Calculated properties

According to r2SCAN, rhombohedral TaFe4Al2 [R-3m] has a mass density of 8.36 g/cc, an E_compound − E_competing phases of 52 meV per atom, a crystal binding energy relative to isolated atoms of 5.04 eV per atom and a density of states at the Fermi level of 0.45 per eV per atom.

At the r2SCAN level, tetragonal AlTaO4 [I-4m2] shows a shear modulus of elasticity of 79 GPa and a modulus of elasticity of 208 GPa.

According to HSE06, TiTa2V2O10 [P-421m] (remark: the magnetic order is undecided) has a largest atom-resolved magnetic moment of 1.54 μ_B, a μ0M of 0.00 T and an energy advantage of parallel spin alignment over the best alternative arrangement of -2 meV per magnetic atom.

According to r2SCAN+U, double perovskite Ca2MnWO6 has a shear modulus of elasticity of 70 GPa and a modulus of elasticity of 180 GPa.

At the RPBE level, tetragonal Au4Hg2Cd3(001) surface [I4/mmm] (remark: relaxed again to a volume 9% larger than its try's) shows an oxygen adsorption energy calculated with the RPBE functional of 2.33 eV, an OOH adsorption energy (RPBE) of 4.17 eV and an energy of adsorption of O minus that of OOH using the Hammer–Hansen–Nørskov revised PBE (RPBE) functional of -1.84 eV.

At the HSE06 level, hexagonal Be3Al4N6 [P63/mmc] shows a computed band gap Eg of 4.80 eV.

At the r2SCAN level, CsTa68S8 [Cmmm] shows a cell volume per atom of 19.4 Å³ per atom.

At the r2SCAN level, rhombohedral MgZn9In2Te12 [R3m] shows a mass density of 5.55 g/cc, an E_compound − E_competing phases of 34 meV per atom and a crystal binding energy relative to isolated atoms of 2.52 eV per atom.

According to r2SCAN, trigonal RbY2AsS2 [P-3m1] has a magnetization M of 0.00 Bohr magnetons per atom.

According to r2SCAN, cubic Co3CuAl4 [Im-3m] has a shear modulus of elasticity of 99 GPa and a modulus of elasticity of 245 GPa.

At the r2SCAN level, orthorhombic Zr3NiPt2In2Sb [Imm2] shows a bulk modulus B0 of 133 GPa.

At the r2SCAN level, monoclinic LiGaSi2O6(100) surface [C2/c] shows a γ_surf of 1.10 J/m^2.

According to r2SCAN, monoclinic K3HgInTeS3(100) surface [P21/c] has a γ_surf of 0.22 J/m^2.

According to r2SCAN, rhombohedral La3InO6 [R-3] has a magnetization M of 0.00 Bohr magnetons per atom.

According to r2SCAN, cubic LiMgPtAl [F-43m] has a bulk modulus B0 of 103 GPa.

According to r2SCANh, NaY11Zr3TcO24 [P1] (remark: the magnetic order is undecided) has a magnetization M of 0.12 Bohr magnetons per atom.

At the r2SCAN level, hexagonal Nb6In3C4 [P63/mmc] shows a mass density of 8.09 g/cc, an E_compound − E_competing phases of 18 meV per atom, a crystal binding energy relative to isolated atoms of 6.39 eV per atom and a density of states at the Fermi level of 0.35 per eV per atom.

In the lab, GaAl3O6 (alloy, R-3c) shows a band gap of 7.88 eV (film, XPS energy-loss onset). At the HSE06 level, GaAl3O6 [Ia-3] shows a computed Eg^dir of 6.36 eV.

At the r2SCAN+rVV10 level, half-Heusler ZrPtSn shows a shear modulus of elasticity of 72 GPa and a modulus of elasticity of 186 GPa.

At the G0W0 from r2SCAN (with r2SCAN's spin-orbit coupling added) level, rhombohedral Hg2Pt3S8 [R-3m] shows a computed G0W0+SOC direct band gap of 1.65 eV and a computed minimum direct gap minus fundamental gap from G0W0 with spin-orbit coupling of 0.42 eV.

According to r2SCAN+U+rVV10, triclinic Cu9O8(O2) [P-1] has a bulk modulus B0 of 138 GPa.

According to r2SCAN+rVV10, the (111) surface of Cs2LiAlAs2 [Pmmn] has a γ_surf of 0.36 J/m^2.

According to RPBE, orthorhombic LaRh2As(131) surface [Cmcm] has a carbon adsorption energy calculated with the RPBE functional of 2.26 eV.

At the r2SCAN+U level, tetragonal MgCoHfO4 [P4122] shows a ΔHf of -2.86 eV per atom.

According to r2SCAN+U+rVV10, the (001) surface of Cu(NO3)2 [I41/a] has a γ_surf of 0.10 J/m^2.

At the r2SCAN level, orthorhombic TaMo2Te5I(010) surface [Pmmn] shows a γ_surf of 0.05 J/m^2.

At the r2SCAN level, orthorhombic La2Ta12O33 [Cmmm] shows a cell volume per atom of 13.9 Å³ per atom.

According to r2SCAN, the (010) surface of ScTi5N3 [Imma] has a γ_surf of 1.92 J/m^2.

At the r2SCAN level, the (011) surface of NiGe2 [Pnnm] (no spin) shows a γ_surf of 0.92 J/m^2.

According to r2SCAN+rVV10, trigonal BiSb2Te3 [P-3m1] has a shear modulus of elasticity of 21 GPa and a modulus of elasticity of 52 GPa.

At the r2SCAN+U level, orthorhombic FeOF [Pbam] shows a magnetization M of 0.00 Bohr magnetons per atom.

At the r2SCAN level, CoNiSi2 [P21] shows a bulk modulus B0 of 229 GPa.